Calculated properties

At the r²SCAN+rVV10 level, PbLa3Te3 (C2, #5) shows a magnetic moment per atom of 0.00 μB per atom. At the PBE level, NiZnSb (F-43m) shows a heat of formation of -0.22 eV atom⁻¹. According to HSE06, Cs2MgF4 (I4/mmm, #139) has a cell volume per atom of 18.9 A^3/atom. According to r²SCAN, KInTe2 (I4/mcm, #140) has a magnetic moment per atom of 0.00 μB per atom. At the r²SCAN level, Sc3PtC (P4/mmm, #123) shows a calculated band-gap energy of 0.00 eV. According to HSEsol, Al2AsP (Pmc2_1, #26) has a cell volume per atom of 21.4 A^3/atom. According to r²SCAN, CsCrCoP2 (I-4m2, #119) (remark: the magnetic order is undecided) has a largest atomic magnetic moment of 2.20 μ_B, a magnetic polarization J of 0.00 T, an abs((N_↑ − N_↓)/(N_↑ + N_↓)) at E_F of 0.0 % and an energy gain of the FM state over the most stable alternative spin configuration of -1 meV per magnetic atom. At the HSE06 level, AgIrO2 (R-3m, #166) shows a calculated band-gap energy of 1.60 eV. According to r²SCAN+U, Li2MnF5 (C2/c) has a density of 3.25 g/cm^3 and an energy above the convex hull of competing phases of -1 meV/atom. At the PBEsol+DMFT at 600 K with a fixed double counting level, Y2Co3Al (P6_3/mmc, #194) (double counting: fixed, kelvin: 600) shows a magnetic-ion character at the poorer band edge in DMFT, set to 0 if gapless or if a wide band determines the gap of 0.0 %. According to DD-r²SCANH, NaSCN (Pnma, #62) has a calculated band-gap energy of 7.23 eV. According to r²SCAN, CaZr(BO3)2 (P6_3/m, #176) has a cell volume per atom of 11.5 A^3/atom. At the a learned potential, on a structure that the potential relaxed and DFT didn't level, Li2SrC (R-3m, #166) shows a mean atomic volume of the structure optimised with a machine-learned potential and not with DFT of 15.44 A^3/atom, a MLFF formation energy E_form of the MLFF-optimised structure without DFT re-optimisation of 0.435 eV atom⁻¹ and a machine-learned force field energy above the hull of competing phases (MLFF-optimised geometry, not optimised by DFT) of 515 meV/atom. At the a fit to the RPA's screening (on r²SCAN's bands) level, Sr3Lu4O9 (C2/m, #12) shows a screening wave vector of 1.44 Å⁻¹. At the r²SCAN level, Th3RuPt2Al3 (P-62m, #189) shows a calculated band-gap energy of 0.00 eV. At the r²SCAN level, Al2SiO5 (P2_1/m, #11) shows an incompressibility of 133 GPa. Experimentally, Al2SiO5 (Pnma) has a bulk modulus of 171 GPa (single crystal, single-crystal X-ray diffraction to 5.29 GPa).